First-principles data

At the r²SCAN level, monoclinic Pb$_3$Ga$_4$Al$_6$HfO$_{20}$ (C2/m) shows a theoretical band gap E$_g$ of 3.56 eV.
According to HSE, orthorhombic carborundum (SiC) (Pbca) has a theoretical band gap E$_g$ of 3.36 eV. In experiments on SiC (α (wurtzite), P63mc), the band gap is 3.3 eV (indirect).
At the r2SCAN+rVV10 level, tetragonal ordered In$_{0.5}$Al$_{0.5}$Se (I4/mcm) shows a theoretical band gap E$_g$ of 0.00 eV.
At the HSE level, LiGaSi2SeS (P-3m1) shows a theoretical band gap E$_g$ of 1.55 eV.
According to an optimally tuned hybrid with spin-orbit coupling, cubic LiTiPtGa (F$\bar{4}$3m) has a theoretical band gap E$_g$ of 1.48 eV.
At the DD-r2SCANH with spin-orbit coupling level, rhombohedral gallium oxide hydroxide (GaO(OH)) (R3m) shows a theoretical band gap E$_g$ of 7.28 eV. As measured, GaO(OH) (α, orthorhombic, Pnma) has an optical gap of 5.27 eV (direct allowed, sol-gel film on quartz annealed at 300 C, UV-VIS absorption).
At the HSE level, tetragonal BeB$_2$Se$_4$ (I$\bar{4}$) shows a theoretical band gap E$_g$ of 2.82 eV.
At the HSE06+D3 level, orthorhombic gallium monoselenide (GaSe) (Pnnm) shows a theoretical band gap E$_g$ of 1.97 eV. As measured, GaSe (layered) has a band gap of 2.05 eV (300 K, direct).
According to G0W0 with spin-orbit coupling, GeO2 (Pa-3) has a theoretical band gap E$_g$ of 3.38 eV. In experiments on GeO2 (rutile, P42/mnm), the optical gap is 5.35 eV (direct-allowed transition).
At the r²SCAN level, trigonal La$_6$Al$_{14}$Sn$_{20}$Sb$_{19}$ (P$\bar{3}$m1) shows a theoretical band gap E$_g$ of 0.00 eV.
At the r²SCAN level, monoclinic niobium diarsenide (NbAs$_2$) (C2/m) shows a theoretical band gap E$_g$ of 0.00 eV. Measurements on it find a band gap of 0 eV (a metal, no gap).
According to GGA-PBEsol, hexagonal Re$_6$OsPt (P$\bar{6}$m2) has a theoretical band gap E$_g$ of 0.00 eV.
According to r²SCAN, PaIrSn (F-43m) has a theoretical band gap E$_g$ of 0.23 eV.
At the DD-r2SCANH level, tetragonal Be$_4$Si$_2$CN$_4$ (I$\bar{4}$m2) shows a theoretical band gap E$_g$ of 4.03 eV.
At the HSE level, tetragonal YAsO$_3$ (P4$_1$2$_1$2) shows a theoretical band gap E$_g$ of 4.38 eV.
According to TASK, epsilon-lutetium sesquisulfide has a theoretical band gap E$_g$ of 3.68 eV. As measured, it has a band gap of 3.18 eV (corundum).
According to DD-r2SCANH with spin-orbit coupling, monoclinic ordered ZnZr$_{0.875}$Ti$_{0.125}$N$_2$ (Pm) has a theoretical band gap E$_g$ of 3.66 eV.
According to PBE0, tetragonal ZnFeO$_2$ (P$\bar{4}$m2) has a theoretical band gap E$_g$ of 1.58 eV.
At the r2SCAN+rVV10 level, orthorhombic SiO(SO$_3$) (Pnma) shows a theoretical band gap E$_g$ of 5.85 eV.
According to r²SCAN, CoAl5(BO3)6 (P21/c) has a theoretical band gap E$_g$ of 1.50 eV.
According to HSE, trigonal LuAlTeO$_6$ (P312) has a theoretical band gap E$_g$ of 5.50 eV.
At the HSE level, NdTaO4 (P2/c) (remark: 4f levels left out) shows a theoretical band gap E$_g$ of 5.59 eV.
At the HSE level, monoclinic Ag$_2$NiGa$_2$Te$_5$ (Cm) shows a theoretical band gap E$_g$ of 0.00 eV.
At the G0W0 with spin-orbit coupling level, rhombohedral Rb$_2$Mo$_3$O$_9$(TeO$_3$) (R3) shows a theoretical band gap E$_g$ of 3.69 eV.